| Formula | Space group | Case | Functional | Remark | Result | measured |
|---|---|---|---|---|---|---|
| cubic Cu<sub>3</sub>V<sub>4</sub>O<sub>12</sub> | Im-3, #204 | - | r2SCAN | - | average volume per atom 9.7 A^3/atom | - |
| chalcopyrite AgInSe2 | I-42d | - | Boltzmann equation in r²SCAN | - | fractional contribution of intermode tunnelling to κ<sub>ph</sub> at room temperature from the phonon Boltzmann equation in r2SCAN 13.56 %; r2SCAN Boltzmann-transport lattice thermal conductivity anisotropy (highest/lowest direction) at room temperature 1.05; minimum over directions of the lattice thermal conductivity κ<sub>l</sub> at room temperature from r2SCAN Boltzmann transport 0.80 W m⁻¹ K⁻¹; mean relative spectral width of the phonon modes at room temperature from Boltzmann transport theory at the r²SCAN level 6.37 %; r2SCAN BTE lattice thermal conductivity at room temperature, averaged over x, y and z 0.82 W m⁻¹ K⁻¹; average lattice thermal conductivity at room temperature for a grain size of 20 nm (r2SCAN) 0.463 W m⁻¹ K⁻¹ | thermal conductivity = 3 W/(m K) (chalcopyrite, 300 K) |
| tetragonal AlSb<sub>2</sub>Te | P4/mmm, #123 | - | r²SCAN+rVV10 | - | bulk elastic modulus 60 GPa | - |
| CdSnSbAs | Cc | - | r²SCAN+rVV10 | - | bulk elastic modulus 51 GPa | - |
| high-temperature trivanadium pentoxide | - | - | r2SCAN | - | modulus of rigidity (G) 85 GPa; Young's modulus 226 GPa | - |
| monoclinic Al<sub>4</sub>GeO<sub>8</sub> | C2/m, #12 | - | r²SCAN, from the elastic constants | - | polycrystalline longitudinal sound velocity 9.17 km/s; v<sub>t</sub> (polycrystal) 5.24 km/s; Debye temperature θ<sub>D</sub> calculated from elastic constants 797 K | - |
| CuMg2V2O8 | P21/c | - | r2SCAN | - | formation energy per atom -2.46 eV per atom | - |
| orthorhombic Mg<sub>2</sub>SiO<sub>4</sub> (dimagnesium silicate) | Pnma, #62 | temperature: 300, grain: 20 | Boltzmann equation in PET-OMat, on a structure that the potential relaxed and DFT didn't | - | mean LTC in 20 nm grains at room temperature from Boltzmann transport calculations using a machine-learned force field 4.08 W m⁻¹ K⁻¹ | - |
| orthorhombic ZrTi<sub>2</sub>Ni | Cmcm, #63 | - | r2SCAN | - | formation energy per atom -0.19 eV per atom | - |
| rhombohedral ZrNbC<sub>2</sub> | R-3m, #166 | - | anisotropic Eliashberg theory in r²SCAN | - | superconducting transition temperature from anisotropic Eliashberg theory with the r2SCAN functional 6.9 K | - |
| cotunnite-type thorium disulphide (011) | - | - | r²SCAN+rVV10 | - | surface energy γ 0.85 J/m2 | - |
| tetragonal Ti<sub>4</sub>TaC<sub>4</sub> | I4/m, #87 | - | isotropic Eliashberg theory in r²SCAN | - | superconducting transition temperature from isotropic Eliashberg theory 1.5 K | - |
| cubic CdRh<sub>2</sub>O<sub>4</sub> | Fd-3m, #227 | - | Boltzmann equation in r²SCAN | - | fractional contribution of intermode tunnelling to κ<sub>ph</sub> at room temperature from the phonon Boltzmann equation in r2SCAN 2.02 %; r2SCAN Boltzmann-transport lattice thermal conductivity anisotropy (highest/lowest direction) at room temperature 1.00; lowest directional κ<sub>L</sub> at room temperature (r2SCAN) 25.0 W m⁻¹ K⁻¹; mean relative spectral width of the phonon modes at room temperature from Boltzmann transport theory at the r²SCAN level 0.49 %; r2SCAN BTE lattice thermal conductivity at room temperature, averaged over x, y and z 25.03 W m⁻¹ K⁻¹ | - |
| orthorhombic NaAl<sub>5</sub>Ti<sub>2</sub>O<sub>12</sub> | Pbam, #55 | - | r²SCANh | without LO-TO splitting | ω<sub>max</sub>(Γ) 937 cm-1 | - |
| rhombohedral Ag<sub>2</sub>SnCl<sub>6</sub> | R-3, #148 | - | strained cells' levels (r²SCAN, without spin-orbit coupling) | - | valence-band deformation potential 2.0 eV | - |
| orthorhombic TiW<sub>2</sub>Re | Immm, #71 | - | r²SCAN, with independent particles | - | imaginary part of the film's refractive index at 193 nm 3.33; index of refraction of the film at 193 nm 1.25; thickness for OD 3 at 193 nm 32 nm | - |
| Bi3AsS3 | R3m | - | r²SCAN+D4 | - | average volume per atom 28.3 A^3/atom | - |
| Ca2Pt2Ag | Immm | (001) surface | r2SCAN | - | surface energy γ 0.97 J/m2 | - |
| Ti5CuBi3 | P63/mcm | - | r2SCAN | - | magnetic moment 0.00 Bohr magnetons per atom | - |
| tetragonal PrSbTe | P4/nmm, #129 | - | r2SCAN | - | formation energy per atom -1.39 eV per atom | - |
| cubic perovskite barium zirconium oxide | - | - | B3LYP | - | calculated band-gap energy 5.03 eV | band gap = 5.0 eV (perovskite, powder, optical spectroscopy) |
| hexagonal Ca<sub>3</sub>SiO<sub>5</sub> (C3S) | P6<sub>3</sub>mc, #186 | - | r2SCAN | - | formation energy per atom -3.27 eV per atom | Ca3SiO5 (phase not stated): formation enthalpy = -2929.2 kJ/mol (single crystal, 298 K) |
| Pa2Os | I4/mcm | - | r²SCAN+rVV10 | - | formation energy per atom -0.27 eV per atom | - |
| NaC6 | P6/mmm | - | r2SCAN | - | formation energy per atom 0.01 eV per atom | - |